Simulation summary

- rhombohedral Ta2Fe3Co in R-3m, #166, neutral interstitial oxygen atom, cell size N_atoms = 24: HSE06 density of states within about 0.4 eV of the Fermi level 0.559 states/eV per atom, spin polarisation near the Fermi level 35.23 %, net spin moment of the cell 40.33 μB, largest spin moment on one atom 3.118 μB
- cubic YPo in Fm-3m, #225, bismuth-for-polonium substitution, 6.25% Bi-doped: r²SCAN density of states within about 0.4 eV of the Fermi level 0.653 states/eV per atom
- tetragonal Sr14CaMg in P4/mmm, #123, neutral strontium-site vacancy (site 5 of 5), cell size N_atoms = 32: HSEsol density of states within about 0.4 eV of the Fermi level 1.065 states/eV per atom
- CrGaAl2 in I4/mmm, Fe substituting for Cr, 1 in 8: SOGGA11 density of states within about 0.4 eV of the Fermi level 0.388 states/eV per atom, net spin moment of the cell 0.092 μB, largest spin moment on one atom 1.847 μB
- monoclinic Ca3MgPd8 in Cm, #8, neutral palladium-site vacancy (site 4 of 4), cell size N_atoms = 36: TM density of states within about 0.4 eV of the Fermi level 0.543 states/eV per atom
- Ag2CuAlTe4 in C2: LDA density of states within about 0.4 eV of the Fermi level 0.565 states/eV per atom
- A15 Mo3Pt: AM05 density of states within about 0.4 eV of the Fermi level 0.984 states/eV per atom
- orthorhombic Ti4MoSi3 in Cmmm, #65, neutral interstitial hydrogen atom, cell size N_atoms = 32: r²SCAN density of states within about 0.4 eV of the Fermi level 0.696 states/eV per atom
- tetragonal YHfSb in P4/nmm, #129, neutral interstitial hydrogen atom, cell size N_atoms = 24: PBEsol density of states within about 0.4 eV of the Fermi level 0.715 states/eV per atom
- tetragonal BaSr8Ca4 in I4/m, #87: optB88-vdW density of states within about 0.4 eV of the Fermi level 1.410 states/eV per atom
- SrAl6 in P4/mmm: HSE06 density of states within about 0.4 eV of the Fermi level 0.238 states/eV per atom
- V6IrAl in Pm-3: MS0 density of states within about 0.4 eV of the Fermi level 0.846 states/eV per atom
- orthorhombic Mg5Sb in Cmmm, #65, tin-for-magnesium substitution (site 2 of 3), 1-in-30 replacement: rMS-RPBEl density of states within about 0.4 eV of the Fermi level 0.406 states/eV per atom
- tetragonal TaCr2 in I4_1/amd, #141: r²SCAN density of states within about 0.4 eV of the Fermi level 0.960 states/eV per atom
- LTO La2NiO4: OFR2 density of states within about 0.4 eV of the Fermi level 0.236 states/eV per atom, spin polarisation near the Fermi level -59.88 %, largest spin moment on one atom 1.159 μB; vs expt.: ordered moment 1.7 μB (for Ni, roughly, by neutron diffraction)
- tetragonal Pt5InBi in P4/mmm, #123, neutral platinum-site vacancy (10-fold site), cell size N_atoms = 28: r²SCAN+SOC density of states within about 0.4 eV of the Fermi level 0.390 states/eV per atom